Simulation summary

Formula, Space group, Case, Functional, Remark, Result, experiment
Y3Sc2InN6, #25, "neutral interstitial N, 24-atom cell, from the pure elements", LDA, doubtful: it includes the strain energy of another functional's geometry, defect formation energy 1.18 eV, -
Y2Al3In3N8, #35, -, PBE, -, static permittivity 12.3, -
SnGeSSe, #160, "neutral antisite Sn on the S sublattice, 28-atom cell, from the pure elements", PBEsol, doubtful, defect formation energy 1.90 eV, -
WMoSe4, #187, "neutral vacant Se site (next to 3 W), under +0.75% of biaxial strain in the (0001) plane, 24-atom cell, from the pure elements", PET-OMat-S+D3(BJ) (machine-learned potential), -, defect formation energy 3.51 eV, -
In2GaP3(100) slab, #119, 4.1 Å film, PBE+D3(BJ), doubtful: it includes the strain energy of another functional's geometry, surface energy 0.70 J/m², -
WCrSi4(100) slab, #65, 4.4 Å film, SevenNet-0 (machine-learned potential), -, surface energy 1.34 J/m², -
CaZrPt6, #123, -, PBE, -, volume 16.9 Å³ per atom, -
InGaAl2O6, R3, "neutral In-on-Ga antisite, 40-atom cell", HSE06@PBE, -, calculated widest gap near the Fermi level 4.730 eV; calculated gap between filled and empty levels 4.730 eV, -
monoclinic copper germanium sulfide(010) slab, #9, 5.6 Å film, HSEsol, -, electron affinity 5.24 eV, -
Ag2PdSn(100) slab, #31, 7.0 Å film, PBEsol, -, mean distance to the nearest neighbour 2.805 Å; distance between the film's outermost nuclei 4.824 Å; shortest distance between two atoms 2.718 Å, -
GeSiO4, #20, -, PBEsol, -, volume 14.5 Å³ per atom, -
δ-gallium selenide, -, -, r2SCAN+D3(BJ), -, calculated widest gap near the Fermi level 1.281 eV; calculated gap between filled and empty levels 1.281 eV, "GaSe (P63mc): band gap 3.5 eV (film, 1 layer, 77 K, scanning tunnelling spectroscopy)"